PN2Cl5 [P1]; HSE06+D3(BJ); ΔEf: -0.55 eV atom⁻¹
GeNb2Sb2Si [P-4m2, tetragonal]; r²SCAN; ρλ along the c-axis: 61.69 10⁻¹⁶ Ω m²
CaO, +1.6% [110] uniaxial strain; r2SCAN+D3(BJ) (remark: without LO-TO splitting); maximum zone-center phonon frequency (no LO-TO splitting): 302 cm-1; vs measured: unstrained CaO (Fm-3m): highest zone-centre phonon 295 cm⁻¹ (infrared dielectric response)
CMgSc2 [R-3m, rhombohedral]; HSE06; calculated E_gap: 0.00 eV
GaNaSSe [I212121, orthorhombic]; r²SCAN; ΔEf: -1.08 eV atom⁻¹
CrNi8V [P4/m, tetragonal]; PBEsol; longitudinal wave velocity of the polycrystalline aggregate: 6.591 km s⁻¹; isotropic aggregate VS: 3.484 km s⁻¹; θD from elastic constants: 528.7 K
MgHgS2 [R-3m], +1% biaxial strain in the (0001) plane; r²SCAN; minimum optical phonon frequency ω_min at the Γ point (imaginary modes negative): 83.88 cm-1; average high-frequency dielectric constant: 5.282; mean long-wavelength refractive index: 2.298; signed birefringence (nε − nω): 0.805
As3B4GaPSb [P1, triclinic]; B1WC; calculated minimum direct band gap: 2.493 eV
AgAlS2 [P3m1, trigonal]; r²SCAN; ΔEf: -0.85 eV atom⁻¹
PbS2 [Pa-3, cubic]; rev-vdW-DF2; V/N: 28.4 Å3/atom
Cs2MgSnCl6 [Fm-3m]; PBEsol; V/N: 29.2 Å3/atom
Si [P21/m, monoclinic], at p = 6 GPa; r²SCAN; maximum distance from Si to its first-shell neighbors: 2.350 Å; volumetric strain: -5.862 %
AuCu2Hf3In3Pd3 [Imm2, orthorhombic]; LDA (remark: doubtful: it includes the strain energy of another functional's geometry); ΔE_mix vs. F-43m HfPdCuIn and F-43m HfPdAuIn: 6.628 meV atom⁻¹
InMgYZn2 [I-4m2, tetragonal]; PBEsol; electronic DOS in a window of about ±0.2 eV centered on the Fermi energy: 0.484 states/eV per atom; Voigt–Reuss–Hill shear modulus: 33.45 GPa; isotropic Young's modulus in the Voigt–Reuss–Hill (VRH) scheme: 86.40 GPa; C11: 96.81 GPa; C12: 52.66 GPa; C13: 53.25 GPa
2H-Te2V; rVV10; V/N: 26.6 Å3/atom; vs measured: Te2V (C2/m): volume 24.47 Å³/atom (diffraction)
CuS4SbTl2 [I-42m, tetragonal]; HSE06; ΔEf: -0.21 eV atom⁻¹
AsC2SbZr4 [P-6m2, hexagonal]; HSE06; calculated E_gap: 0.00 eV
HfO6Pt2 [P-31m, trigonal]; PET-OMat-S (machine-learned potential) (remark: without LO-TO splitting); maximum zone-center phonon frequency (no LO-TO splitting): 720 cm-1
AlAs3PSb3 [R3m, rhombohedral]; r²SCAN (remark: doubtful: it relaxed to a cell whose proportions differ from the given one's by over 8%; without LO-TO splitting); maximum zone-center phonon frequency (no LO-TO splitting): 422 cm-1
Mo2PSn [Pmn21, orthorhombic], in the unit cell of Mo2AsP; r2SCAN+SOC; electronic DOS in a window of about ±0.2 eV centered on the Fermi energy: 0.522 states/eV per atom
beta-Ga2O3 [C2/m], +3% biaxial strain in the (010) plane, other dimensions held; PBEsol; total energy per atom referenced to zero strain: 21.74 meV atom⁻¹; average in-plane normal stress (+ tensile, − compressive): 10.68 GPa
K3RbCl4 [Cmmm]; PET-MAD-S 1.6+D3(BJ) (machine-learned potential); ΔEf: -2.32 eV atom⁻¹
CaMo2O5 [P21/m, monoclinic], (100) plane strained biaxially by +3%; r²SCAN; minimum optical phonon frequency ω_min at the Γ point (imaginary modes negative): -86.44 cm-1
Al2CaTe4 [P4/nbm, tetragonal], (001) plane strained biaxially by -1%; PBEsol (remark: doubtful); average high-frequency dielectric constant: 8.952; mean long-wavelength refractive index: 2.992